Computed values

Crystal; Space group; Case; Functional; Remark; Result; experimental value
Co1 Mn1 Pt6; P4/mmm, tetragonal; under +6.75% shear between [001] and [100]; PET-OMat-S (machine-learned potential); -; "strain energy 21.73 meV atom⁻¹; tangential stress 7.101 GPa"; -
Al1 Ga1 N2; P4/mmm, tetragonal; -; r2SCAN meta-GGA; -; cell volume per atom 8.8 Å3/atom; -
MgLa6Si; P4/mmm; -; r2SCAN meta-GGA; -; computed bandgap energy 0.00 eV; -
Cl1 Cu2 N1; P3m1, trigonal; -; DFT (PBEsol); -; "density 5.203 g/cm³; average nearest-neighbor distance ⟨dNN⟩ 1.985 Å; a-axis lattice constant 3.243 Å; unit-cell edge length c 6.188 Å; average first-shell bond length around the Cu site 1.888 Å"; -
Ba2 H6 Zn1; I4/mmm, tetragonal; -; r2SCAN meta-GGA; -; direction-averaged hole mass mh (harmonic mean) 0.357 m_0; -
strontium iodide; Fm-3m, cubic; -; DFT (PBE); -; "shear modulus (VRH average) 6.88 GPa; polycrystalline Young's modulus (Hill) 18.68 GPa; c11 47.52 GPa; c12 8.88 GPa; c44 2.85 GPa"; -
Pt3 Si4 Zr1; Pm, monoclinic; (001) biaxial strain, ε = -1.5%; WC; -; electronic density of states near the Fermi level (within about 0.2 eV) 0.511 states/eV per atom; -
Ba1 O6 Sr1 Zr2; Amm2, orthorhombic; +2.4% axial strain along [001] at fixed cross-section; AM05; doubtful; direction-averaged hole mass mh (harmonic mean) 1.422 m_0; -
orthorhombic silicon disulfide; -; -; RPBE; -; CBM effective mass 0.95 m_0; -
HoFe6Co6C6; R-3m; -; DFT (PBE); -; "a-axis lattice constant 9.177 Å; unit-cell edge length c 7.367 Å"; -
RbY2CuS4; Cmcm; -; PET-MAD-S 1.6 (machine-learned potential); -; enthalpy of formation -1.96 eV atom⁻¹; -
rubidium auride; Pm-3m, cubic; using the CsAu cell parameters; r2SCAN meta-GGA; -; CBM effective mass 0.29 m_0; -
cadmium diarsenide; Pna21, orthorhombic; -; PET-OMat-S (machine-learned potential); -; enthalpy of formation -0.06 eV atom⁻¹; CdAs2 (I4122): formation enthalpy = -4.2 kcal/mol, or -0.0607 eV/atom (298 K)
NaS; Pm-3m; -; revPBE; -; "electronic density of states near the Fermi level (within about 0.2 eV) 0.945 states/eV per atom; average Fermi velocity 4.731 10⁵ m/s"; -
half-Heusler ErNiSb; -; -; DFT (PBEsol); -; cell volume per atom 20.4 Å3/atom; volume = 20.55 Å³/atom (diffraction)
iron diantimonide; Fmmm, orthorhombic; -; DFT (PBE); not the ground state; cell volume per atom 20.3 Å3/atom; FeSb2 (Pnnm): volume = 20.32 Å³/atom (diffraction)
2H delafossite copper indium oxide; -; -; SevenNet-l3i5 (machine-learned potential); -; enthalpy of formation -1.15 eV atom⁻¹; -
Hf1 N4 Zr3; Cmmm, orthorhombic; (010) biaxial strain, ε = +1.6%; DFT (PBE); -; "a-axis lattice constant 6.586 Å; cell length b 9.110 Å; unit-cell edge length c 3.289 Å; density 8.551 g/cm³; average nearest-neighbor distance ⟨dNN⟩ 2.269 Å; minimum first-shell coordination distance d_min of Zr 2.278 Å"; -
C4 Cr1 Ti2 V1; C2/m, monoclinic; -; MACE-MPA-0 (machine-learned potential); -; "shear modulus (VRH average) 190.5 GPa; polycrystalline Young's modulus (Hill) 468.6 GPa; ν_VRH 0.230; polycrystalline longitudinal sound velocity 9.874 km s⁻¹; vt (polycrystal) 5.846 km s⁻¹; Debye temperature ΘD from the average sound velocity 920.4 K"; -
Ga1 In1 N2; P3m1, trigonal; -; DFT (PBE); without LO-TO splitting; ω_max(Γ) 619 cm⁻¹; -
Ag1 Bi2; R-3m, rhombohedral; -; DFT (PBE); -; computed bandgap energy 0.00 eV; Ag1 Bi2 (phase not stated): band gap = 0 eV (a metal, no gap)
2H-WS2; P63/mmc; -; DFT-LDA; -; bulk modulus 73 GPa; bulk modulus = 61 GPa
Hf1 O6 Sr2 Zr1; Pmm2, orthorhombic; -; DFT (PBEsol); doubtful; direction-averaged hole mass mh (harmonic mean) 1.509 m_0; -
PbSnTe2; Pmma; +1% biaxial strain in the (001) plane; r2SCAN meta-GGA; doubtful; electronic density of states near the Fermi level (within about 0.2 eV) 0.062 states/eV per atom; -
Ti2TaPd3Ge3; Amm2; -1.5% biaxial strain in the (100) plane; DFT (PBE); -; "electronic density of states near the Fermi level (within about 0.2 eV) 0.513 states/eV per atom; strain energy 5.387 meV atom⁻¹; avg. in-plane stress (+ = tension) -3.688 GPa"; -
Ag1 Au4 In1; P-6m2, hexagonal; -; DFT (PBE); -; enthalpy of formation -0.06 eV atom⁻¹; -
Ge3 S1 Te2; I4/mmm, tetragonal; -; MACE-MPA-0 (machine-learned potential); -; enthalpy of formation -0.09 eV atom⁻¹; -
Al1 Ga5 N6; P31m, trigonal; (0001) in-plane biaxial strain of +4.5%, no out-of-plane cell relaxation; HSE06@PBE; -; computed bandgap energy 2.79 eV; -
S4 Sn1 Ti1; P3m1, trigonal; -; DFT-LDA; doubtful: the gap is so narrow that the bands may be inverted; CBM effective mass 0.73 m_0; -
PtAgNiAl; Pmmm; -; PET-OMat-S (machine-learned potential); -; enthalpy of formation -0.38 eV atom⁻¹; -
CsKF2; P4/mmm; -; PBE+D3; -; CBM effective mass 0.48 m_0; -
MgZnSi2N4; P21; -; HSE06@PBE; -; computed bandgap energy 5.16 eV; -